Simulation summary

## tungsten molybdenum oxide (WMoO6) [Pmc21]
rVV10 results
electron band mass: 0.87 m_0

## A15 Nb3Ga [Pm-3n]
PBE results
cell volume per atom: 17.4 Å3/atom
lab value: volume 17.21 Å³/atom (diffraction)

## hafnium zirconium nitride (HfZrN) [Pmn21], (100) surface, d_slab = 8.1 Å
PBEsol results
surface energy γ: 2.54 J/m2

## C11b tungsten disilicide, Ta replacing W, 1-in-9 doping, with -3.6% equibiaxial strain parallel to (001)
PBE results
density of states N(E) averaged over approximately EF ± 0.4 eV: 0.184 states/eV per atom

## zinc blende gallium antimonide [F-43m]
PET-MAD-S 1.6 (machine-learned potential) results
cell volume per atom: 28.9 Å3/atom

## lithium copper hafnium selenide (LiCuHf2Se5) [Cmcm]
HSE06 results
computed Eg^dir: 1.094 eV

## SrLaCuBO5 [P4bm]
PBEsol results
crystal density: 5.739 g/cc
average distance from each atom to its closest neighbor: 1.834 angstrom
lattice parameter along the a axis: 5.449 angstrom
c lattice constant: 7.424 angstrom
mean bond length at the Sr site for 8-fold coordination: 2.743 angstrom

## Cr1 Ge2 Si2 W1 [Amm2], Ni replacing Si (next to 3 Cr, 5 Ge and 2 W), substituted fraction x = 1/12
PBE results
density of states N(E) averaged over approximately EF ± 0.4 eV: 0.413 states/eV per atom
spin polarization ratio near the Fermi energy: -6.81 %
largest local magnetic moment (spin contribution): 0.204 Bohr magnetons

## indium aluminum gallium oxide (In2AlGaO6) [R3]
PBE results
average high-frequency dielectric constant: 4.509
polarization-averaged long-wavelength refractive index: 2.123

## intermetallic CoRu [R-3m], (11-20) surface, d_slab = 9.0 Å
LDA results
net magnetic moment μ: 0.51 μ_B/atom

## C1 N4 Si2 [P21/m], (010) surface, d_slab = 4.1 Å
HSE06@PBE results
computed Eg^dir: 2.179 eV

## zinc blende SiGe, (110) surface, H-terminated 11.9 Å slab
PBE results
electron affinity (EA): 3.49 eV